WC gives Heusler TiRu2Al (Fm-3m) (on the lattice of WRu2Al) a mean Fermi velocity ⟨v_F⟩ of 3.327 10⁵ m/s. DFT-PBEsol gives Heusler TiPd2Al (Fm-3m) a computed bandgap energy of 0.0 eV. CHGNet 0.3.0 (machine-learned potential) predicts that B2 C1 La1 Ni2 (I4/mmm) has a cell volume per atom of 12 Å³ per atom. DFT (r2SCAN) gives C1 N2 Ti3 (I4/mmm) a formation energy from the elements of -1.7 eV/atom. In experiments on CsF (Fm-3m), the volume is 27.11 Å³/atom (diffraction). DFT-PBEsol gives rock-salt CsF (Fm-3m) a cell volume per atom of 26 Å³ per atom. DFT-PBEsol predicts that ordered Cd0.75Hg0.25S (P-4m2) has a CBM effective mass of 0.07 m₀. DFT (LDA) predicts that ordered Cd0.5Zn0.5S (P-4m2) has a computed bandgap energy of 1.4 eV. When unstrained SrCl2 (Fm-3m) is measured, the volume is 28.30 Å³/atom (diffraction). DFT-PBEsol predicts that fluorite-type SrCl2 (Fm-3m) ((110) plane strained biaxially by +1%) has a cell volume per atom of 28 Å³ per atom. DFT-PBE gives Al2 Rh1 Ti1 (P4/mmm) a mean density of states in a window of roughly ±0.2 eV centred on E_F of 0.756 states/eV per atom, a mean Fermi velocity ⟨v_F⟩ of 3.639 10⁵ m/s, a direction-averaged Drude plasma frequency of 4.646 eV, an intraband plasma energy for polarisation parallel to the basal plane of 5.029 eV, an ω_p ∥ c of 3.763 eV and a direction-averaged resistivity scaling figure of merit (ρ_0λ) of 10.34 10⁻¹⁶ Ω m². RPBE predicts that β-Li3N has a computed E_g^dir of 2.191 eV. DFT (r2SCAN) gives ordered Sc0.5Al0.5N (R3m) a CBM effective mass of 1.81 m₀. DFT-PBEsol predicts that Ba1 O8 Pb1 W2 (I-4) has a cell volume per atom of 16 Å³ per atom. DFT-PBE gives rock salt YSe (Fm-3m) (remark: without LO-TO splitting) an ω_max(Γ) of 201 cm^-1. GLLB-SC predicts that Al1 As1 In1 P1 (P3m1) ((0001) plane strained biaxially by +2.4%) has a computed bandgap energy of 2.0 eV. B3LYP gives Nb1 Ru1 Sb1 (F-43m) (cell parameters taken from NbFeSb) a computed bandgap energy of 1.3 eV. DFT (r2SCAN) gives GaAlP2 (P-4m2) (+2.4% biaxial strain in the (110) plane) a cell volume per atom of 21 Å³ per atom.